VMo4Si10 (I4/mmm), -1.6% uniaxial strain along [001]
functional: PBEsol
cell volume per atom: 13.0 A^3/atom

orthorhombic O₃SnSr (Imma), ε_biax = -3% in the (001) plane
functional: PBEsol
unit-cell edge length a: 5.546 Å
lattice parameter b: 7.814 Å
lattice constant c: 5.893 Å
theoretical density: 6.615 g/cm^3
average nearest-neighbor distance: 2.122 Å
shortest bond length from Sr to its first coordination sphere: 2.466 Å
lab value: unstrained O3SnSr (orthorhombic, Pnma): density = 6.56 g/cm³ (powder, X-ray density)

orthorhombic Al₂GaN₃ (Immm), +0.8% uniaxial deformation along [100]
functional: PBEsol
theoretical Eg (direct): 2.755 eV
lab value: Al2GaN3 (alloy, P63mc): band gap = 4.87 eV (film, optical transmittance and reflectance)

tetragonal ordered Mg₀.₅Zn₀.₅O (P4/mmm), ε_biax = -1.5% in the (001) plane
functional: GW (G₀W₀@PBE)
theoretical band gap Eg: 3.33 eV
lab value: Mg0.5Zn0.5O (alloy): band gap = 4.5 eV (film)

Cr3Co9O16 (C222)
functional: PBE+U
magnetization M: 0.46 μB per atom

trigonal C₆Si₅Ta (P3m1)
functional: WC
cell volume per atom: 11.1 A^3/atom

CaH₄O₄Zn, 2D form, -1% in-plane biaxial strain
functional: PET-OMat-S+D3(BJ) (machine-learned potential)
E_strained − E_unstrained: 0.914 meV/atom
mean in-plane 2D stress (positive = tensile): -0.742 N/m

monoclinic AgNbO₃ (C2/m)
functional: PBEsol
remark: doubtful
conventional-cell β: 107.6 degrees

hexagonal Co₆Ge₄Si₂Zr (P6̄m2)
functional: optB88-vdW
density of states within about 0.4 eV of the Fermi energy: 0.713 states/eV per atom

trigonal Al₂Mo (P3̄m1)
functional: RPBE
lowest optical-branch frequency at the BZ center (negative for an imaginary mode): 50.79 1/cm

cubic Al₂Ni (Fm3̄m)
functional: PBEsol
density of states within about 0.2 eV of the Fermi energy: 0.429 states/eV per atom
average vF: 8.993 10⁵ m/s

hexagonal In₂O₆SnZn (P6̄m2)
functional: MACE-MPA-0 (machine-learned potential)
cell volume per atom: 13.2 A^3/atom

pyrite IrO₂
functional: PBEsol
density of states within about 0.4 eV of the Fermi energy: 0.612 states/eV per atom
Voigt–Reuss–Hill shear modulus: 153.6 GPa
Hill-averaged Young's modulus: 398.4 GPa
c11: 499.2 GPa
c12: 241.9 GPa
c44: 172.8 GPa

Mg7Pr13Fe4 (R3m)
functional: PBE
unit-cell edge length a: 9.862 Å
lattice constant c: 23.85 Å

trigonal ordered In₀.₂₅Ga₀.₇₅N (P3m1), -3% uniaxial deformation along [0001]
functional: PBEsol
unit-cell edge length a: 3.288 Å
lattice constant c: 10.38 Å
theoretical density: 6.489 g/cm^3
average nearest-neighbor distance: 1.945 Å
shortest bond length from In to its first coordination sphere: 2.062 Å
longest center-to-vertex distance in the In coordination polyhedron: 2.139 Å

orthorhombic ordered Ge₀.₂₅Si₀.₇₅O₂ (Cmmm)
functional: revTPSS
hole effective mass (harmonic mean over directions): 1.259 m_e